Simulation summary

trigonal Al1 B1 In1 P3 (11-20) (space group P3m1), thickness t = 3.7 Å / r2SCAN+D4 / computed direct band gap: 1.840 eV
rhombohedral Bi2 Cd1 K4 (11-20) (space group R-3m), thickness t = 12.2 Å / DFT-HSE06 / computed direct band gap: 0.769 eV
tetragonal Cd2 Cu1 In1 S4 (100) (space group I-42m), thickness t = 8.5 Å / DFT-HSE06 / computed direct band gap: 2.168 eV
orthorhombic K2 Pd3 Te4 (001) (space group Fmmm), thickness t = 13.5 Å / GW (G0W0 from r2SCAN) / computed direct band gap: 1.700 eV
orthorhombic Cs1 Cu5 Se3 (100) (space group Pmma), thickness t = 5.0 Å / DFT-HSE06 / computed direct band gap: 1.369 eV; vs experimental value: bulk Cs1 Cu5 Se3 (Pmma): band gap 1.4 eV (optical absorption)
orthorhombic cobalt phosphoselenide (CoPSe) (space group Pbca), (001) face, thickness t = 5.5 Å / DFT-HSE06 / computed direct band gap: 0.784 eV
cubic zinc telluride (ZnTe) (space group F-43m), (110) face, thickness t = 12.8 Å / DFT-PBEsol / computed direct band gap: 1.657 eV; vs experimental value: bulk ZnTe (F-43m): band gap 2.26 eV
RaWF6 (space group R-3m) / DFT-HSE06 / computed direct band gap: 1.608 eV
BiSeBr (space group P3m1), sheet, 2 layers / HSE06+D3 / computed direct band gap: 2.085 eV / harmonic average of the effective mass of holes over crystal directions: 1.121 m_e; vs experimental value: BiSeBr (Pnma): smallest direct gap 1.54 eV (film, room-temperature photoluminescence peak)
tetragonal As1 Ca1 Li1 (space group P4/nmm) / DFT-HSE06 / computed direct band gap: 1.793 eV / harmonic average of the effective mass of holes over crystal directions: 0.330 m_e
rhombohedral Ba1 Se1 Sr1 Te1 (space group R3m) / DFT-HSE06 / computed direct band gap: 3.005 eV
orthorhombic In1 N1 O1 Zn1 (010) (space group Pmc2_1), thickness t = 11.6 Å / GW (G0W0 from r2SCAN) / computed direct band gap: 1.476 eV
AgCuGeSe3 (space group Cc) / DFT-HSE06 / computed direct band gap: 0.499 eV
tetragonal Ge1 Li2 Ra1 Se4 (space group I-42m) / DFT-HSE06 / computed direct band gap: 2.454 eV
monoclinic strontium orthogermanate (Sr2GeO4) (space group P2_1/m) / DFT-r2SCAN / computed direct band gap: 4.330 eV
Mo2SeTe3 (space group Cm), sheet, 3 layers / rVV10 / computed direct band gap: 0.637 eV
scheelite-type lithium scandium tetrafluoride (001), thickness t = 10.0 Å / DFT-PBEsol / computed direct band gap: 6.165 eV
indium(III) phosphide (InP), film with its surfaces parallel to the (100) planes, approximately 14 Å thick / DFT-r2SCAN / computed direct band gap: 1.482 eV
tetragonal As1 Ba1 H1 Mg1 (space group P4/nmm) / DFT-HSE06 / computed direct band gap: 2.128 eV
tetragonal lithia (Li2O) (space group P4_2/mnm), (110) face, thickness t = 9.1 Å / DFT-HSE06 / computed direct band gap: 3.244 eV
orthorhombic Mg1 O2 Zn1 (100) (space group Pmma), thickness t = 14.8 Å / DFT-PBEsol / computed direct band gap: 2.446 eV; vs experimental value: Mg1 O2 Zn1 (alloy, P63mc): band gap 4.5 eV (film)
CaCO3-IIIb (space group P-1), (100) surface, 8.7 Å film / DFT-PBEsol / computed direct band gap: 4.508 eV
double perovskite Ba2CaTeO6 / DFT-HSE06 / computed direct band gap: 5.355 eV
orthorhombic K1 Rb1 S1 (100) (space group Pnma), thickness t = 12.2 Å / DFT-HSE06 / computed direct band gap: 2.331 eV
hexagonal Lu1 O6 Sc1 Y2 (space group P-6m2) / HSEsol+SOC / computed direct band gap: 4.862 eV / harmonic average of the effective mass of holes over crystal directions: 0.941 m_e
rhombohedral Cd4 Na1 P3 (11-20) (space group R-3m), thickness t = 4.3 Å / sX-LDA / computed direct band gap: 0.900 eV
trigonal Ga2 S1 Se1 (space group P-3m1), 2D slab, layer count 1 / PBEsol+D3(BJ) / computed direct band gap: 2.417 eV
MgHfPt2Bi2 (space group I-42d), (110) surface, 9.1 Å film / DFT-HSE06 (remark: doubtful) / computed direct band gap: 0.242 eV
monoclinic K2 Sn3 Te5 (space group C2/m) / DFT-HSE06 / computed direct band gap: 0.615 eV
YS2 (space group P21/c) / DFT-HSE06 / computed direct band gap: 1.822 eV
orthorhombic calcium metagermanate perovskite (100), thickness t = 8.0 Å / DFT-HSE06 / computed direct band gap: 3.577 eV
monoclinic S2 Se1 Te1 W2 (space group Cm) / DFT (LDA) / computed direct band gap: 1.263 eV